Compound, Space group, Method, Result, experiment
rhombohedral Pb4SSe2Te, R3m, SevenNet-l3i5 (machine-learned potential), arithmetic mean of the Voigt and Reuss shear moduli 21.50 GPa; E_VRH 55.54 GPa; C11 71.17 GPa; C12 26.74 GPa; C13 35.34 GPa; C33 62.42 GPa, -
BaZrS3, C2/m, PET-OMAD-S (machine-learned potential), arithmetic mean of the Voigt and Reuss shear moduli 19.29 GPa; E_VRH 49.98 GPa; Voigt-Reuss-Hill Poisson ratio ν_VRH 0.295; v_L (polycrystal) 3.910 km s⁻¹; transverse acoustic velocity v_T in polycrystalline form 2.107 km s⁻¹; θ_D^el 240.1 K, "BaZrS3 (Pnma): Young's modulus = 84.2 GPa (single crystal, nanoindentation)"